- L10 NiCu (P4/mmm): DFT-LDA softest optical mode frequency at q = 0 (negative if unstable) 199.5 cm⁻¹
- BiSbSeTe2 (R3m), +2.4% uniaxial strain along [0001]: PET-MAD-S 1.6+D3(BJ) (machine-learned potential) average volume per atom 32.2 A^3/atom
- monoclinic ordered W$_{0.75}$Mo$_{0.25}$Se$_{0.75}$Te$_{1.25}$ (Pm, #6), +1.6% uniaxial strain along [010], other dimensions held: r2SCAN+D3(BJ) nearest-neighbor distance averaged over all atoms 2.635 angstrom, smallest first-neighbour distance of selenium 2.518 angstrom, maximum distance from Se to its first-shell neighbors 2.702 angstrom
- cubic K$_{2}$VNbO$_{6}$ (Fm-3m, #225): vdW-DF computed E$_{g}$ 0.60 eV
- trigonal Te (P3$_{2}$21, #154), -3% uniaxial strain along [1-100]: PET-OMat-S+D3(BJ) (machine-learned potential) (remark: without LO-TO splitting) highest optical phonon frequency at Γ 135 cm⁻¹; vs measured: unstrained Te (P3221): highest zone-centre phonon = 142 cm⁻¹ (Raman)
- orthorhombic In$_{2}$AlN$_{2}$As (Imm2, #44): DFT-LDA softest optical mode frequency at q = 0 (negative if unstable) 102.8 cm⁻¹
- hexagonal BeLa$_{2}$Sb$_{2}$Te (P-6m2, #187), at 6 GPa: rev-vdW-DF2 average volume per atom 33.2 A^3/atom
- rhombohedral ZnIn$_{5}$ (R32, #155): MACE-MPA-0 (machine-learned potential) average volume per atom 25.5 A^3/atom
- monoclinic ordered Sn$_{0.25}$Si$_{0.25}$Ge$_{0.5}$ (Pm, #6): GGA-PBE lattice constant a 7.249 angstrom, b lattice parameter 4.166 angstrom, unit-cell parameter c 10.21 angstrom, ρ 4.716 g/cm³, nearest-neighbor distance averaged over all atoms 2.517 angstrom
- tetragonal CoCuAl$_{2}$ (P4/mmm, #123): MACE-MPA-0 (machine-learned potential) c$_{44}$ 101.4 GPa, Poisson's ratio ν$_{H}$ in the Hill approximation 0.303, longitudinal wave speed c$_{L}$ in a polycrystal 6.489 km s⁻¹, isotropic aggregate V$_{S}$ 3.448 km s⁻¹, Debye temperature Θ$_{D}$ from the average sound velocity 497.3 K
- orthorhombic ordered Mg$_{0.4}$Hg$_{0.6}$O (Imm2, #44): GGA-PBEsol average volume per atom 14.7 A^3/atom
- tetragonal FeAl$_{2}$O$_{4}$ (I4$_{1}$/amd, #141): PBE+U lattice constant a 5.862 angstrom, unit-cell parameter c 8.162 angstrom
- orthorhombic ordered Ga$_{0.75}$Al$_{0.25}$P (Pmm2, #25), +2.25% shear strain between [100] and [010]: PBE0@PBE computed lowest direct bandgap 2.882 eV
- dhcp Pd: GFN1-xTB (tight binding) (remark: without LO-TO splitting) highest optical phonon frequency at Γ 189 cm⁻¹
- Ag2AuSn (Fm-3m), on the lattice of Ag2NiSn: GGA-PBE mean density of states in a window of roughly ±0.2 eV centred on E$_{F}$ 0.248 states/eV per atom, average band velocity magnitude at E$_{F}$ 11.59 10⁵ m/s
- MgMnOSe (Pm): PET-OMat-S (machine-learned potential) average volume per atom 15.7 A^3/atom
- Pb2HfTiO6 (P4mm), +1.6% biaxial strain in the (110) plane: GGA-PBEsol average volume per atom 13.6 A^3/atom
- trigonal ordered Hg$_{0.5}$Zn$_{0.5}$S$_{0.5}$Se$_{0.5}$ (P3m1, #156), +1.6% biaxial strain in the (0001) plane: PET-MAD-S 1.6 (machine-learned potential) energy difference ΔE with respect to the unstrained lattice 3.582 meV per atom, average in-plane normal stress (+ tensile, − compressive) 1.455 GPa
- tetragonal SnSi$_{2}$ (I4/mmm, #139): DFT-LDA (remark: doubtful: it includes the strain energy of another functional's geometry) formation energy 0.35 eV atom⁻¹
- orthorhombic ordered Tl$_{3}$Ta$_{0.5}$Nb$_{0.5}$O$_{4}$ (Amm2, #38): GGA-PBE lattice constant a 10.85 angstrom, b lattice parameter 8.581 angstrom, unit-cell parameter c 7.343 angstrom, ρ 7.909 g/cm³, nearest-neighbor distance averaged over all atoms 2.214 angstrom
- orthorhombic ZrMoCo$_{6}$ (Pmm2, #25): EAM (force field) softest optical mode frequency at q = 0 (negative if unstable) 52.12 cm⁻¹
- tetragonal Ba$_{2}$AsTaO$_{6}$ (P4/mmm, #123): GGA-PBEsol mean density of states in a window of roughly ±0.2 eV centred on E$_{F}$ 0.054 states/eV per atom
- cubic Cs$_{3}$ScCl$_{6}$ (Fm-3m, #225), on the lattice of Rb3ScCl6: BLYP (remark: doubtful) m$_{h}$* (harmonic average over directions) 3.443 m_0
- Al2TeSe (P-6m2), +3% shear strain between [11-20] and [0001]: r2SCAN+D4 m$_{h}$* (harmonic average over directions) 0.450 m_0, energy difference ΔE with respect to the unstrained lattice 0.523 meV per atom, shearing stress 0.198 GPa